| Compound | Space group | Case | measured | Theory | Remark | Result |
|---|---|---|---|---|---|---|
| ordered Ga0.5Al0.5P | No. 160 | under 6 GPa | - | PBEsol+SOC | doubtful: the k-points may have missed a band edge, or a crossing of bands | average electron effective mass 0.35 m0 |
| W | Im-3m | - | density 19.3 g/cm³ (cubic), a = 3.165 Å (cubic, 293 K, asymmetric X-ray film method) | DFT-PBEsol | - | density 19.41 g/cm³; mean distance to the closest neighbouring atom 2.734 Å; cell length a 3.156 Å; average distance from the W site to its 8 nearest neighbors 2.734 Å |
| CdCuS2 | P3m1 | - | - | PET-MAD-S 1.6 (machine-learned potential) | - | wavenumber of the lowest-lying optical phonon at the Brillouin zone centre (negative if imaginary) 28.32 1/cm |
| willemite-II Si3N4 | - | (111) plane strained biaxially by -0.5% | Si3N4 (amorphous): electron mass 0.5 m_e (film, approximate value) | DFT-PBE | doubtful | average electron effective mass 0.75 m0 |
| Hf2TiO6 | No. 71 | - | - | DFT-PBE | doubtful | average electron effective mass 2.62 m0 |
| Mn4SnN4 | No. 215 | - | - | DFT-PBE | doubtful | mean density of states in a window of roughly ±0.2 eV centred on E_F 0.494 states/eV per atom; spin polarization around the Fermi energy 66.53 %; largest local spin magnetic moment μ_spin 2.843 Bohr magnetons |
| ordered In0.5Ga0.5Se | No. 160 | (0001) plane strained biaxially by -1% | - | HSE06@PBE | - | computed smallest direct gap 1.079 eV |
| AgIn2Sn2 | No. 42 | - | - | optB88-vdW | doubtful: it includes the strain energy of another functional's geometry | ΔE_f 0.10 eV/atom |
| CdSnO3 | No. 155 | (0001) plane strained biaxially by +3% | - | DFT-r2SCAN | - | wavenumber of the lowest-lying optical phonon at the Brillouin zone centre (negative if imaginary) 73.49 1/cm |
| Cd3S2Se | P3m1 | -2% biaxial strain in the (0001) plane | - | DFT-PBE | - | wavenumber of the lowest-lying optical phonon at the Brillouin zone centre (negative if imaginary) 34.68 1/cm |
| LaAl2 | No. 191 | - | - | SCAN | - | mean density of states in a window of roughly ±0.2 eV centred on E_F 0.515 states/eV per atom; average Fermi velocity 5.127 10⁵ m/s |
| WC-type NbN | - | (0001) plane strained biaxially by +1.5% | unstrained NbN (P-6m2): volume 10.44 Å³/atom (diffraction) | DFT-PBEsol | - | cell volume per atom 10.9 A^3/atom |